Computed values

At the HSE06 level, monoclinic Rh-Pt-Ag compound RhPtAg in P2/m shows a density of states within about 0.4 eV of the Fermi energy of 0.818 states/eV per atom. At the r2SCAN level, orthorhombic Ag4Sc4CdIn3Al4 in Immm shows an average distance from Cd to its 12 nearest neighbors of 2.999 Å. According to r2SCAN, the (001) facet of monoclinic cobalt chromium telluride (CoCr2Te4) in C2/m (11.6 Å thick film) has a net spin moment of 1.07 μB per atom. According to r2SCAN, monoclinic Hf-Ti-Mo-Ir compound HfTi3MoIr3 in C2/c has a V/N of 15.6 Å³/atom. At the r2SCAN level, tetragonal lanthanum ruthenium telluride (La5RuTe4) in I4/m shows a calculated band gap of 0.00 eV. At the r2SCAN+SOC level, the (111) facet of cubic uranium germanide (UGe3) in Pm-3m (4.8 Å thick film) shows a calculated band gap of 0.00 eV. In the lab, bulk UGe3 (Pm-3m) shows a band gap of 0 eV (a metal, no gap). At the HSE06 level, Ca3SbBr3 in Pm-3m shows a calculated band gap of 2.51 eV. According to HSE06, the (10-10) facet of hexagonal Sc-Pt-Al compound ScPt3Al2 in P6_3/mmc (7.4 Å thick film) has a vacuum work function of 4.51 eV. According to HSE06, the (101) facet of tetragonal Pd-Ag-Cu compound Pd2AgCu3 in P4/mmm (8.5 Å thick film) (remark: doubtful: it includes the strain energy of another functional's geometry) has a γ_surf of 1.42 J/m^2. According to HISS, the (11-20) facet of hexagonal gadolinium(III) oxide in P-3m1 (3.7 Å thick film) has an ionization energy of 5.67 eV. At the PBEsol level, a Sn_Al center (next to 6 Ni) in trigonal Pt-Ni-Cu-Al compound Pt2Ni2Cu2Al9 in P-3m1 (1/27 substitution) shows a density of states within about 0.4 eV of the Fermi energy of 0.215 states/eV per atom. At the BEEF-vdW level, the (10-10) facet of rhombohedral Sc-Ru-Zn-Ga compound Sc4RuZnGa2 in R-3m (5.3 Å thick film) shows a vacuum work function of 3.66 eV. At the PBEsol+DMFT level, the (100) facet of monoclinic Mg-Mn compound Mg13Mn in C2/m (12.3 Å thick film) (remark: not the ground state) shows a largest local d moment surviving at long times in the paramagnet of 3.263 Bohr magnetons and a largest instantaneous d-electron local moment of 3.402 Bohr magnetons. At the HSE06 level, the (010) surface of La2PdNiCu in P21/m (14.5 Å film) shows a vacuum work function of 3.00 eV. At the LDA level, a neutral V_Hf center in rhombohedral HfSeH2 in R-3m (32-atom simulation cell) (remark: doubtful: the moment doesn't fit the electron count, so bands are partly filled on this k-mesh) shows a total spin magnetic moment of the cell of 0.671 Bohr magnetons and a maximum spin magnetic moment on a single atom of 0.154 Bohr magnetons. At the r2SCAN level, a Mn_Si center in CsCl-type ruthenium monosilicide (1/16 substitution) shows a cell length a of 2.918 Å, an average distance from the dopant site to its 8 nearest neighbors of 2.582 Å and a change in cell volume per atom of 0.432 %.